Calculated properties

compound, space group, system, method, remark, result, experimental value
TaO2F, Imma, -, PBEsol, -, formation energy per atom -3.02 eV atom⁻¹, -
ordered Sc0.5Al0.5N, P3m1, -, r²SCAN, without LO-TO splitting, highest optical phonon frequency at Γ 774 1/cm, -
SnSi7, Pmm2, -, AK13, -, calculated minimum vertical band gap 1.287 eV, -
NaKTeBr6, P312, -, PET-OMat-S (machine-learned potential), -, elastic modulus C44 3.57 GPa; Poisson's ratio (Voigt–Reuss–Hill average) 0.330; longitudinal sound velocity vl (polycrystalline) 2.015 km s⁻¹; aggregate shear-wave velocity VS 1.014 km s⁻¹; Debye temperature from elastic constants 99.90 K, -
Ge3C, R-3m, (0001)-plane biaxial strain: +2.4%, AM05, -, calculated bandgap energy 0.00 eV, -
SnRbH2, C2, using the RbGeH2 cell parameters, LDA, -, calculated minimum vertical band gap 1.965 eV, -
AlN, Fm-3m, -, PBEsol, -, calculated minimum vertical band gap 5.537 eV, "AlN (F-43m): smallest direct gap = 5.93 eV (film, spectroscopic ellipsometry)"
In2GaAsBi2, Imm2, -, r2SCAN+D3(BJ), doubtful: it includes the strain energy of another functional's geometry, formation energy per atom -0.10 eV atom⁻¹, -
CuPd, C2/m, -, r²SCAN, -, lowest optical phonon frequency at Γ (imaginary shown as negative) 82.39 1/cm, -
Hg7Se6Te, R3m, -, MACE-MPA-0 (machine-learned potential), -, lowest optical phonon frequency at Γ (imaginary shown as negative) 14.48 1/cm, -
Heusler SnPd2Ti, -, -, PET-OMat-S (machine-learned potential), without LO-TO splitting, highest optical phonon frequency at Γ 172 1/cm, -
Au3Cd2, I4/mmm, -, mBEEF, -, density of states within about 0.2 eV of the Fermi energy 0.255 states/eV per atom, -